tetragonal U3Si: calculated and measured properties

Lattice constant c
- calculated, BEEF-vdW: 8.573 Å
- calculated, DFT (LDA): 8.388 Å
- calculated, DFT-PBEsol: 8.423 Å
- calculated, PBE+D3: 8.431 Å
- calculated, hybrid DFT (HSE06): 8.481 Å
- calculated, r2SCAN+rVV10: 8.524 Å
- calculated, DFT-PBE: 8.522 Å
- calculated, rev-vdW-DF2: 8.52 Å
- calculated, RPBE: 8.566 Å
- calculated, DFT (r2SCAN): 8.539 Å
- calculated, rVV10: 8.701 Å
- calculated, vdW-DF2: 8.897 Å
- calculated, PBE0: 8.592 Å
- calculated, revTPSS: 8.473 Å
- expt.: 8.7 Å (SiU3 type)
- expt.: 8.697 Å (U3Si type, body-centered tetragonal)

Lattice constant a
- calculated, PBE+D3: 5.914 Å
- calculated, HSEsol: 5.983 Å
- calculated, DFT-PBE: 6.006 Å
- calculated, revPBE+D3: 5.867 Å
- calculated, DFT (LDA): 5.871 Å
- calculated, rev-vdW-DF2: 5.98 Å
- calculated, DFT (r2SCAN): 5.956 Å
- calculated, PBE0: 5.892 Å
- calculated, r2SCAN0: 6.473 Å
- calculated, hybrid DFT (HSE06): 6.055 Å
- calculated, HSE06+D3: 5.894 Å
- calculated, DFT-PBEsol: 5.909 Å
- calculated, BEEF-vdW: 6.019 Å
- calculated, r2SCAN+D4: 5.946 Å
- expt.: 6.02 Å (tetragonal face-centered)
- expt.: 6.029 Å (D0c type)

Volume
- calculated, PBE0: 18.64 Å³/atom
- calculated, DFT (r2SCAN): 18.93 Å³/atom
- calculated, PET-MAD-S 1.6 (machine-learned potential): 18.65 Å³/atom
- calculated, r2SCAN+SOC: 19.07 Å³/atom
- calculated, MS-PBEl: 18.16 Å³/atom
- calculated, hybrid DFT (HSE06): 18.58 Å³/atom
- calculated, AM05: 18.18 Å³/atom
- calculated, optB86b-vdW: 19.02 Å³/atom
- calculated, DFT (LDA): 18.07 Å³/atom
- calculated, DFT-PBEsol: 18.38 Å³/atom
- calculated, vdW-DF-cx: 18.7 Å³/atom
- calculated, DFT-PBE: 19.23 Å³/atom
- calculated, vdW-DF2: 22.02 Å³/atom
- calculated, BLYP: 20.89 Å³/atom
- expt.: 19.77 Å³/atom (diffraction)

Density
- calculated, DFT-PBE: 16.02 g/cm³
- calculated, DFT-PBEsol: 16.77 g/cm³
- calculated, DFT (r2SCAN): 16.28 g/cm³
- expt.: 15.6 g/cm³
- expt.: 15.58 g/cm³ (ε, body-centred tetragonal, theoretical density)
- expt.: 15.3 g/cm³ (theoretical density)

Band gap
- calculated, GAM: 0.00 eV
- calculated, r2SCAN+SOC: 0.00 eV
- calculated, DFT-PBE: 0.00 eV
- calculated, r2SCAN-L: 0.00 eV
- calculated, MS-PBEl: 0.00 eV
- calculated, HSE12: 0.00 eV
- calculated, r2SCAN+D3(BJ)-ATM: 0.00 eV
- calculated, DFT (LDA): 0.00 eV
- calculated, LAK: 0.00 eV
- calculated, hybrid DFT (HSE06): 0.00 eV
- calculated, DFT (r2SCAN): 0.00 eV
- calculated, r2SCAN+rVV10: 0.00 eV
- calculated, rMS-RPBEl: 0.00 eV
- calculated, DFT-PBEsol: 0.00 eV
- expt.: 0 eV (metallic, no gap)

Formation energy
- calculated, rev-vdW-DF2: -0.24 eV/atom
- calculated, RPA, on the r2SCAN structure: -0.38 eV/atom
- calculated, PBE0: -0.316 eV/atom
- calculated, RPBE: -0.255 eV/atom
- calculated, r2SCAN+SOC: -0.258 eV/atom
- calculated, DFT (LDA): -0.207 eV/atom
- calculated, r2SCAN-L: -0.248 eV/atom
- calculated, MACE-MPA-0 (machine-learned potential): -0.229 eV/atom
- calculated, vdW-DF2: -0.217 eV/atom
- calculated, DFT-PBEsol: -0.237 eV/atom
- calculated, hybrid DFT (HSE06): -0.365 eV/atom
- calculated, vdW-DF3-opt2: -0.24 eV/atom
- calculated, DFT-PBE: -0.25 eV/atom
- calculated, r2SCAN+rVV10, corrected for spin-orbit coupling: -0.255 eV/atom
- expt.: -22 kcal/mol, or -0.239 eV/atom (formation enthalpy, 298 K)
- expt.: -100 kJ/mol, or -0.27 eV/atom (formation enthalpy, fluorine bomb calorimetry)
- expt.: -105 kJ/mol, or -0.271 eV per atom (formation enthalpy, at 298 K, by calorimetry)